Simulation summary

Formula & Space group & Case & Method & Remark & Theoretical electronic band gap [eV] & observed \\
\hline
Ru$_6$GaGe & P$\bar{6}$m2 & - & HISS & - & 0.00 & - \\
Ba$_2$GaAsP & Pmmn & - & HSE & - & 0.00 & - \\
Ta$_3$Nb$_4$Rh & P4/mmm & - & HISS & - & 0.00 & - \\
Ti5Sb & Cmmm & (010) surface, 13.0 Å film & GGA-PBEsol & - & 0.00 & - \\
AgCuSn & F$\bar{4}$3m & - & HSE & - & 0.00 & - \\
Cs$_2$NiH$_4$(100) surface & I4/mmm & 9.1 Å film & DFT-LDA & - & 1.22 & - \\
Ca$_2$MgIn$_6$(10$\bar{1}$0) surface & P$\bar{3}$m1 & 11.1 Å film & HSE12s & - & 0.00 & - \\
CrGe & - & (10-10) film, about 12 Å thick, with Sn for the outermost Ge & r²SCAN & doubtful & 0.00 & - \\
YTaN$_2$O & Pnma & - & HISS+SOC & - & 2.53 & YTaN2O (alloy, Pnma): band gap 2.1 eV (diffuse reflectance) \\
FeCoGaSi(110) surface & F$\bar{4}$3m & 7.9 Å film & HSE & - & 0.00 & - \\
MgZrO$_3$ & I4/mcm & - & DD-RSH-CAM & - & 4.45 & - \\
Y$_3$Co$_2$Sn$_3$(010) surface & C2/m & 6.5 Å film & HSE & - & 0.00 & - \\
MgPbSnS$_3$(11$\bar{2}$0) surface & P3m1 & 4.0 Å film & HSE & - & 3.07 & - \\
Ni3Si & I4/mmm & (100) surface, 7.0 Å film & DFT-LDA & - & 0.00 & bulk Ni3Si (Pm-3m): band gap 0 eV (metallic, no gap) \\
La3Cu & Imm2 & - & HISS & - & 0.00 & - \\
ZrCo$_2$P$_2$ & P$\bar{3}$m1 & - & HSEsol+SOC & - & 0.00 & - \\
Ni$_2$CuAl$_4$ & Amm2 & - & HSE & - & 0.00 & - \\
Rb4CuAu3O8 & Cm & - & SCAN0 & - & 3.48 & - \\
LiMnF$_4$ & P2$_1$/c & - & HSEsol & - & 3.87 & - \\
K$_2$OsO$_2$F$_4$ & C2/m & - & HSE & - & 3.22 & - \\
Ca$_4$MgTeS$_4$ & Immm & - & GGA-PBEsol & - & 1.46 & - \\
NiAgF$_2$(11$\bar{2}$0) surface & R$\bar{3}$m & 5.8 Å film & r²SCAN & - & 0.00 & - \\
Ca$_6$AgGa$_5$(100) surface & Cmmm & 7.7 Å film & BEEF-vdW & - & 0.00 & - \\
WRu3 & I4/mmm & (100) surface, 7.6 Å film & HSE12 & - & 0.00 & - \\